1. (001)-oriented monoclinic InGaO3 surface (C2/m, #12), film thickness 17.9 Å: DFT (PBE) ionisation energy 6.44 eV
2. (110)-oriented chalcopyrite ZnGeP2 surface (I-42d, #122), film thickness 5.8 Å: HSE03 ionisation energy 5.76 eV
3. (11-20)-oriented ordered Sn0.25Si0.75 surface (R3m, #160), 8.1 Å layer with hydrogen surface passivation: DFT (PBEsol) ionisation energy 4.65 eV
4. 3R-WS2, two-dimensional (2D) nanosheet, 2L: PW91 (remark: doubtful) ionisation energy 5.24 eV; vs measured: WS2 (R3m): ionisation energy 5.74 eV (film, 1 layer)
5. (100)-oriented TiSnO4 surface (I-4m2, #119), film thickness 3.8 Å: HSE03 ionisation energy 8.65 eV
6. rhombohedral Bi2Te3 (R-3m, #166), two-dimensional (2D) nanosheet, 1L: HSE06@PBE ionisation energy 5.64 eV; vs measured: Bi2Te3 (R-3m): ionisation energy 5.3 eV (photoemission threshold)
7. diamond (C), (110) facet, 7.5 Å layer with hydrogen surface passivation: PBE+D3(BJ) ionisation energy 3.20 eV
8. Cs2O (R-3m), (11-20) surface, 8.5 Å film: PBE+D3(BJ) ionisation energy 2.05 eV